DFT-PBEsol run on L10 NiFe [P4/mmm], (110) surface, 8.8 Å film finished: average nearest-neighbor distance ⟨dNN⟩ = 2.439 Å, film thickness (nucleus to nucleus) = 6.960 Å, shortest nearest-neighbor distance = 2.423 Å
DFT-PBE run on Mg4ZrN4 [P-43m, No. 215], lithium at the magnesium position (Li_Mg) (site 2 of 2), sublattice concentration 1/16 (remark: doubtful: the moment doesn't fit the electron count, so bands are partly filled on this k-mesh) finished: total magnetic moment per cell = 0.555 μB, largest local spin magnetic moment μ_spin = 0.041 μB
PBE+D3(BJ) run on W3MoTe7Se [Pm] finished: mean layer spacing = 13.35 Å
DFT-PBE run on cesium hexafluorobromate (11-20) surface [R-3, No. 148], t_film = 11.9 Å finished: electron affinity χ = 4.3 eV
DFT-r2SCAN run on geikielite (magnesium titanate), neutral titanium-on-magnesium antisite defect (Ti_Mg), 40-atom host supercell, chemical potentials taken from the elemental phases (remark: doubtful: it includes the strain energy of another functional's geometry) finished: energy of formation = 0.9 eV
PBE+D3 run on CuGaGe2O6 [R3, No. 146], neutral vacant oxygen site (Va_O) (4-fold site), 40-atom host supercell, chemical potentials taken from the elemental phases (remark: doubtful: it includes the strain energy of another functional's geometry) finished: energy of formation = 2.7 eV
DFT-PBE run on InGaP2 [P3m1, No. 156], zinc at the indium position (Zn_In) (site 3 of 3), sublattice concentration 1/9 finished: cell length a = 4.033 Å, c = 19.83 Å, ⟨dNN⟩ (dopant site, 4-fold coordination) = 2.378 Å, relative change in volume per atom = -1.699 %
DFT-PBEsol run on Sn3C2Ge (11-20) surface [P3m1, No. 156], t_film = 3.8 Å finished: electron affinity χ = 4.2 eV
DFT-r2SCAN run on Pb4CdSTe4 [R3m, No. 160] finished: formation enthalpy = -0.5 eV/atom
DFT-PBE run on Mg2GeSiN4 [Pc] finished: directional harmonic mean hole mass ⟨1/mh*⟩⁻¹ = 1.562 mₑ
MS2 run on NaMg4LaBi4 [P2/m, No. 10], tellurium at the bismuth position (Te_Bi) (next to 2 La, 4 Mg and 1 Na), doped with 25% tellurium finished: computed maximum bandgap in the neighbourhood of the Fermi energy = 0.500 eV, computed HOMO-LUMO gap = 0.000 eV
DFT (LDA) run on CsK2Cl3 [C2/m, No. 12] finished: low-frequency dielectric constant = 9
DFT-PBEsol run on InGaAlP3 (010) surface [Imm2, No. 44], t_film = 7.9 Å finished: VBM depth below vacuum = 5.4 eV
PET-OMAD-S (machine-learned potential) run on TiPdPt2Si3Ge [Pm, No. 6] finished: formation enthalpy = -0.6 eV/atom
DFT-PBEsol run on LiIr3 (100) surface [Imm2, No. 44], t_film = 6.7 Å finished: DOS within ~0.2 eV of EF = 0.884 states/eV per atom
DFT-PBEsol run on MoSi2-type AlAu2 finished: DOS within ~0.4 eV of EF = 0.274 states/eV per atom
DFT-PBE run on NbWCr2N2 (110) surface [P4mm, No. 99], t_film = 6.4 Å (remark: doubtful) finished: DOS within ~0.2 eV of EF = 0.730 states/eV per atom
DFT (LDA) run on magnesium acetylide [I4/mmm, No. 139], nitrogen at the carbon position (N_C), sublattice concentration 1/16 (remark: doubtful: it includes the strain energy of another functional's geometry) finished: substitution energy = -2.3 eV
DFT-PBEsol run on AlInPAs [Pm, No. 6] finished: mean bond length at the In site for 4-fold coordination = 2.571 Å, mean bond length at the Al site for 4-fold coordination = 2.429 Å
DFT-PBE run on MgZn2Te3 (11-20) surface [P3m1, No. 156], t_film = 4.4 Å finished: VBM depth below vacuum = 5.6 eV
PET-OMAD-S (machine-learned potential) run on yttrium dodecaboride (001) surface [Fm-3m, No. 225], t_film = 11.2 Å finished: surface energy = 3.3 J m⁻²
HSE06@PBE run on orthorhombic silver indium sulfide (010) surface, t_film = 12.3 Å finished: computed bandgap energy = 2.1 eV; vs measured: bulk AgInS2 (Pna21): band gap = 1.98 eV (300 K, polarized electroreflectance)
DFT-PBEsol run on zinc-blende GaP [F-43m], (110) surface, 15.4 Å film finished: VBM depth below vacuum = 5.3 eV; vs measured: ionisation energy = 6.01 eV ((110) face)
DFT-PBEsol run on PbSi3GeC5 [R3m] finished: density ρ = 5.851 g/cc, average nearest-neighbor distance ⟨dNN⟩ = 1.920 Å, cell length a = 3.228 Å, c = 40.01 Å, mean bond length at the Si site for 4-fold coordination = 1.931 Å, mean bond length at the Ge site for 4-fold coordination = 1.984 Å